First-principles data

DFT-r2SCAN run on tetragonal CoNi12Au3 [P4/mmm], fixed CoNi12Cu3 cell finished: magnetization M = 0.57 Bohr magnetons per atom
DFT-HSE06 run on tetragonal Fe2NiZnP [P4/mmm] (remark: not the ground state) finished: magnetization M = 1.11 Bohr magnetons per atom
mBEEF run on cubic C4H12Br4FeAs [F-43m], P = 2 GPa finished: magnetization M = 0.23 Bohr magnetons per atom
DFT-PBEsol run on tetragonal Ba2Fe2OSe2Cl2 [I4/mmm] finished: magnetization M = 0.89 Bohr magnetons per atom
DFT-PBEsol run on tetragonal CrRu2ZnN [P4/mmm] finished: magnetization M = 0.44 Bohr magnetons per atom
DFT-r2SCAN run on monoclinic CoRu5Sn6 [C2/m], (001)-plane biaxial strain: -1.2% (remark: doubtful) finished: magnetization M = 0.37 Bohr magnetons per atom
rMS-RPBEl run on trigonal CoNiCu [P3m1] finished: magnetization M = 0.81 Bohr magnetons per atom
DFT-PBEsol run on Ba2MnZnO2SeS [P3m1] (remark: doubtful: a reported test of magnetic order or of stability may not show what is said of it) finished: magnetization M = 0.62 Bohr magnetons per atom
DFT-r2SCAN run on tetragonal NpRh2Ge2 [I4/mmm] finished: magnetization M = 0.87 Bohr magnetons per atom
DFT-HSE06 run on orthorhombic EuZnIn [Imm2], (001)-plane biaxial strain: +1.6% finished: magnetization M = 2.40 Bohr magnetons per atom [lab value: unstrained EuZnIn (alloy, Imma): saturation moment per atom = 2.333 μB (in a saturating field, 5 K, magnetisation)]
DFT-r2SCAN run on Co2PdCu2 [C2/m], spins parallel finished: magnetization M = 0.76 Bohr magnetons per atom
r2SCAN+rVV10 run on hexagonal Mn3Sn finished: magnetization M = 2.76 Bohr magnetons per atom
BLYP run on orthorhombic TiVO4 [Pmc21], biaxially strained by +1.5% in the (001) plane, cell otherwise fixed finished: magnetization M = 0.17 Bohr magnetons per atom
DFT-r2SCAN run on MnGa2S2Se2 [P1] finished: magnetization M = 0.71 Bohr magnetons per atom
DFT-PBEsol run on Ir2CoPtSi2 [P3m1] finished: magnetization M = 0.10 Bohr magnetons per atom
DFT-r2SCAN run on tetragonal Pd2Co3Pt2Ni [I-4m2], (100)-plane biaxial strain: +1.5% finished: magnetization M = 1.09 Bohr magnetons per atom